GeSiN$_2$O (space group Cm), -1.5% (001) biaxial strain, out-of-plane dimension fixed by PBEsol (remark: doubtful) → hole effective mass (harmonic mean over directions) 3.617 m₀
GeSi7C8 (space group P3m1), -2.25% uniaxial strain along [0001] by PET-OMat-S (machine-learned potential) → strain energy per atom 8.950 meV per atom, uniaxial tensile stress (negative in compression) -11.98 GPa
MoWTi2Si4 (space group Pmm2), +3% equibiaxial strain in (001), other strain components zero by PBE → average DOS within approximately ±0.2 eV of the Fermi level 0.442 states/eV per atom
AlTi$_4$N$_3$ MAX phase, biaxially strained by -2% in the (0001) plane by WC → V/N 10.9 Å3/atom; vs expt.: unstrained AlTi4N3 (P63/mmc): volume 11.33 Å³/atom (diffraction)
Co$_4$Sr$_2$AsSb$_3$ (space group Amm2) by PBE → a 6.122 Å, unit-cell edge length b 6.111 Å, unit-cell edge length c 11.02 Å
SnCo$_3$Ti$_3$Si$_2$ (space group P$\bar{6}$2m) by r²SCAN → V/N 14.0 Å3/atom
Hf2WTaO8 (space group Cmmm), -3% biaxial strain in the (001) plane by SevenNet-l3i5 (machine-learned potential) → V/N 12.2 Å3/atom
InSc$_5$N$_6$ (space group Cmmm), biaxially strained by -1% in the (100) plane by SevenNet-l3i5 (machine-learned potential) → strain energy per atom 2.973 meV per atom, average in-plane stress (tensile positive) -4.139 GPa